Simulation summary

We ran PBEsol on calcite-type ZnCO3 and found that its lattice constant a is 4.665 Å, its lattice constant c is 14.88 Å, its density is 4.455 g/cm³, its mean distance to the nearest neighbour is 1.456 Å, its shortest distance from Zn to its first shell of neighbours is 2.105 Å and its longest distance from Zn to its first shell of neighbours is 2.105 Å. Experiment gives it a = 4.653, c = 15.025 Å (calcite type (smithsonite), 299 K, X-ray diffraction) and a density of 4.434 g/cm³ (smithsonite, from X-ray cell).
We ran r2SCAN on ZrWMo4N6 (space group No. 156) and found that its lattice constant a is 2.885 Å, its lattice constant c is 17.25 Å, its density is 9.918 g/cm³, its mean distance to the nearest neighbour is 2.176 Å, its shortest distance from N to its first shell of neighbours is 2.154 Å and its longest distance from N to its first shell of neighbours is 2.299 Å.
We ran PBEsol on Na2CdGeO4 (space group Pmm2) and found that its lattice constant a is 2.977 Å, its lattice constant b is 4.300 Å, its lattice constant c is 7.240 Å, its density is 5.287 g/cm³ and its mean distance to the nearest neighbour is 2.092 Å.
When Ni4Al3Sn (space group No. 229) is calculated with PBEsol, the lattice constant a is 5.870 Å, the density is 7.133 g/cm³ and the mean distance to the nearest neighbour is 2.542 Å.
When ordered Hf0.5Zr0.25Ti0.25O2 (space group No. 111) (biaxially strained by -4.5% in the (001) plane) is calculated with PBE, the lattice constant a is 4.850 Å, the lattice constant c is 5.317 Å, the density is 8.284 g/cm³, the mean distance to the nearest neighbour is 1.957 Å, the shortest distance from O to its first shell of neighbours is 1.853 Å and the longest distance from O to its first shell of neighbours is 2.219 Å.
We ran PBEsol on Fe2Co2PdNi3 (space group Pmm2) and found that its lattice constant a is 3.559 Å, its lattice constant b is 3.568 Å, its lattice constant c is 7.044 Å, its density is 9.503 g/cm³, its mean distance to the nearest neighbour is 2.466 Å and its shortest distance from Pd to its first shell of neighbours is 2.520 Å.
When Fe5Ni2 (space group No. 12) (biaxially strained by +1.2% in the (001) plane) is calculated with PBE, the lattice constant a is 16.98 Å, the lattice constant b is 3.983 Å, the lattice constant c is 2.458 Å, the density is 8.032 g/cm³, the mean distance to the nearest neighbour is 2.455 Å and the shortest distance from Fe to its first shell of neighbours is 2.448 Å.
We ran PBE+U on Sr3CoAlO6 (space group No. 167) and found that its lattice constant a is 9.596 Å and its lattice constant c is 10.50 Å.
We ran PBE+U on EuAu3Al7 (space group R-3c) and found that its lattice constant a is 8.152 Å and its lattice constant c is 21.49 Å.
When Li4Fe3Ge (space group No. 155) is calculated with PBE, the lattice constant a is 7.255 Å and the lattice constant c is 15.06 Å.
When GeBi3SbS7 (space group No. 156) is calculated with rev-vdW-DF2, the lattice constant a is 3.974 Å, the lattice constant c is 21.63 Å, the density is 5.869 g/cm³, the mean distance to the nearest neighbour is 2.749 Å, the shortest distance from Sb to its first shell of neighbours is 2.690 Å and the longest distance from Sb to its first shell of neighbours is 2.919 Å.
We ran PBE+D3(BJ) on NbWSe3Te (space group No. 156) and found that its lattice constant a is 3.386 Å, its lattice constant c is 12.98 Å, its density is 8.261 g/cm³, its mean distance to the nearest neighbour is 2.595 Å, its shortest distance from Nb to its first shell of neighbours is 2.565 Å and its longest distance from Nb to its first shell of neighbours is 2.772 Å.
We ran PBE+D3(BJ) on Mo3ReS4Se4 (space group No. 156) (biaxially strained by +2% in the (0001) plane) and found that its lattice constant a is 3.263 Å, its lattice constant c is 24.43 Å, its density is 6.769 g/cm³, its mean distance to the nearest neighbour is 2.450 Å, its shortest distance from S to its first shell of neighbours is 2.375 Å and its longest distance from S to its first shell of neighbours is 2.420 Å.
We ran PBE on Al4P2AsSb (space group P-42m) (-1.2% uniaxial strain along [110]) and found that its lattice constant a is 5.705 Å, its lattice constant c is 5.779 Å, its density is 3.237 g/cm³, its mean distance to the nearest neighbour is 2.450 Å, its shortest distance from Al to its first shell of neighbours is 2.417 Å and its longest distance from Al to its first shell of neighbours is 2.605 Å.
We ran PBE+U on BaEu4Cl10 (space group No. 139) and found that its lattice constant a is 5.013 Å and its lattice constant c is 35.58 Å.
When La4B2N5 (space group No. 12) (+0.8% strain applied along the [100] axis) is calculated with PBEsol, the lattice constant a is 12.64 Å, the lattice constant b is 3.633 Å, the lattice constant c is 9.121 Å, the density is 6.680 g/cm³, the mean distance to the nearest neighbour is 1.947 Å and the shortest distance from La to its first shell of neighbours is 2.445 Å.
When ordered Y3Sc0.5In0.5N4 (space group No. 12) (biaxially strained by +2% in the (001) plane) is calculated with PBEsol, the lattice constant a is 22.50 Å, the lattice constant b is 3.459 Å, the lattice constant c is 5.818 Å, the density is 5.933 g/cm³, the mean distance to the nearest neighbour is 2.384 Å and the shortest distance from Sc to its first shell of neighbours is 2.318 Å.
When α-Si3N4 is calculated with PBE, the lattice constant a is 7.834 Å, the lattice constant c is 5.678 Å, the density is 3.087 g/cm³, the mean distance to the nearest neighbour is 1.745 Å and the shortest distance from Si to another atom is 1.739 Å. Measurements on it find a = 7.752, c = 5.619 Å and a density of 3.2 g/cm³ (α, ceramic, hot pressed).
When TaVMoO8 (space group No. 8) (biaxially strained by -1.5% in the (100) plane) is calculated with r2SCAN, the lattice constant a is 20.14 Å, the lattice constant b is 3.686 Å, the lattice constant c is 3.884 Å, the density is 5.251 g/cm³, the mean distance to the nearest neighbour is 1.787 Å and the shortest distance from Mo to its first shell of neighbours is 1.716 Å.
When Ca3FeO4F (space group No. 140) is calculated with PBE+U, the lattice constant a is 6.452 Å and the lattice constant c is 11.21 Å.
When ordered ScGa0.5Al0.5O3 (space group No. 8) (-1% strain applied along the [010] axis) is calculated with r2SCAN, the lattice constant a is 11.82 Å, the lattice constant b is 3.025 Å, the lattice constant c is 6.370 Å, the density is 4.304 g/cm³, the mean distance to the nearest neighbour is 1.917 Å and the shortest distance from Sc to its first shell of neighbours is 1.960 Å.
When ferroelectric LiTaO3 (space group No. 161) (-1% strain applied along the [11-20] axis) is calculated with PBEsol, the lattice constant a is 5.137 Å, the lattice constant c is 13.82 Å, the density is 7.485 g/cm³, the mean distance to the nearest neighbour is 1.939 Å, the shortest distance from O to its first shell of neighbours is 1.917 Å and the longest distance from O to its first shell of neighbours is 2.286 Å. Experiment gives unstrained LiTaO3 (R3c) a = 5.143 Å (298 K) and a density of 7450 kg/m³ (single crystal, trigonal 3m).
We ran PBE on NaC (space group No. 142) (biaxially strained by +2.25% in the (001) plane) and found that its lattice constant a is 6.934 Å, its lattice constant c is 12.47 Å, its density is 1.550 g/cm³, its mean distance to the nearest neighbour is 1.954 Å, its shortest distance from C to its first shell of neighbours is 1.265 Å and its longest distance from C to its first shell of neighbours is 1.265 Å. Measurements on unstrained NaC (I41/acd) find a density of 1.575 g/cm³ (288 K). Measurements on unstrained NaC (I41/acd) find a = 6.551, c = 12.771 Å (diffraction).
We ran PBE on WMoCuAl5 (space group No. 123) and found that its lattice constant a is 3.775 Å, its lattice constant c is 8.289 Å, its density is 6.722 g/cm³, its mean distance to the nearest neighbour is 2.670 Å, its shortest distance from W to its first shell of neighbours is 2.670 Å and its longest distance from W to its first shell of neighbours is 2.735 Å.